Pd₃Ga (Pm3̄m) / r2SCAN-L / theoretical electronic band gap 0.00 eV
Mg2Ti2Ir2InAl (P-4m2) / HSEsol / energy at which optical absorption first reaches 10 per micrometre 1.875 eV / optical reflectance for 589 nm light 53.55 % / index of refraction n for 589 nm light 6.122 / k at 589 nm 1.412 / index of refraction n for 193 nm light 1.599 / k at 193 nm 2.716
Lu₃O (P6₃/mcm) / GGA-PBEsol / formation energy from the elements -1.42 eV/atom
SrZrO3 (Cmcm), +5.4% shear strain between [100] and [001] / GGA-PBEsol / theoretical electronic band gap 3.46 eV
AgCuAl₂S₄ (I4̄2m), +1.5% biaxial strain in (001), no Poisson relaxation / MS1 / directionally averaged hole effective mass (harmonic mean) 0.820 m₀
Ba2MgS3 (P-3m1) / SevenNet-0 (machine-learned potential) / V/N 27.7 A^3/atom
V₄W₃ (R3̄m) / SG4 / DOS near EF (about ±0.2 eV) 1.000 states/eV per atom
Ti₂IrCo (R3̄m) / HSE / formation energy from the elements -0.89 eV/atom
Mo2IrO6 (P-3m1) / SevenNet-l3i5 (machine-learned potential) (remark: not the ground state; doubtful: it relaxed to a cell whose proportions differ from the given one's by over 8%) / bulk modulus B 298 GPa
epsilon1-Cu₃Ge, (001) plane strained biaxially by +1% / PET-MAD-S 1.6 (machine-learned potential) / strain energy per atom 1.353 meV per atom / mean in-plane stress σ∥ (positive = tensile) 1.740 GPa
MnAgIn₂Te₄ (I4̄2m), (001) plane strained biaxially by +3% / HSEsol / largest single-site spin moment (m_max) 4.421 μB
AlMo₅ (Cmmm) / HSE / bulk modulus B 245 GPa
WPd₁₂ (Im3̄) / GGA-PBEsol / bulk modulus B 193 GPa
TiMo (C2/m) / EAM (force field) / V/N 16.5 A^3/atom
CO₂ (C2/c), pressure: 3 GPa / r2SCAN+D3(BJ) / directionally averaged hole effective mass (harmonic mean) 2.758 m₀
Ga₂AlN₂P (P3m1) / LDA+SOC / DOS near EF (about ±0.2 eV) 0.082 states/eV per atom
IrAgNi2Al4 (R-3m) / r²SCAN / formation energy from the elements -0.55 eV/atom
HfMo₅ (Cmmm), in the unit cell of VMo₅ / HSE / ΘD (elastic) 452.5 K
MnCu₂Ga (Fm3̄m), initial space group: Fm-3m / PBEsol+DMFT / largest screened d-shell local moment in the paramagnetic phase 3.442 μB / largest equal-time local magnetic moment of any d shell 3.594 μB
WHfS₂Te₂ (P3̄m1), pressure: 3 GPa / r2SCAN+D3(BJ) / V/N 21.0 A^3/atom
Sr₂LuFeO₆ (Fm3̄m) / MACE-MPA-0+D3(BJ) (machine-learned potential) (remark: without LO-TO splitting) / highest-frequency Γ mode without LO–TO splitting 649 1/cm
Rb₂CuBr₇ (I4/mmm) / GGA-PBEsol / CBM effective mass 0.16 m₀
SnSeTe (I2₁2₁2₁) / HSE / formation energy from the elements -0.26 eV/atom
spinel Mg₂GeO₄ / GGA-PBEsol / V/N 10.1 A^3/atom [measured: volume = 10.01 Å³/atom (diffraction)]
scheelite CaWO₄, +1.5% strain applied along the [001] axis / r²SCAN / strain energy per atom 0.836 meV per atom / uniaxial stress (tension positive) 1.643 GPa
MgTaCo₂ (Fm3̄m) / r2SCAN+SOC / net magnetic moment μ 0.26 μ_B/atom
rocksalt NiO, FM / r²SCAN / net magnetic moment μ 1.00 μ_B/atom
Ba3P2O2S6 (P-3m1) / HSE / theoretical min. direct gap 3.154 eV
LiSr2AgP2 (Amm2) / DSH / theoretical electronic band gap 1.23 eV
C13H6S12 (P-1) / HSE06+D3 / theoretical min. direct gap 2.154 eV / directionally averaged hole effective mass (harmonic mean) 1.321 m₀
Y₂Ni₂CGe₂ (C2/m) / MACE-MPA-0 (machine-learned potential) / V/N 16.3 A^3/atom
ScSe₄ (P4/mcc) / MACE-MPA-0 (machine-learned potential) / formation energy from the elements -0.77 eV/atom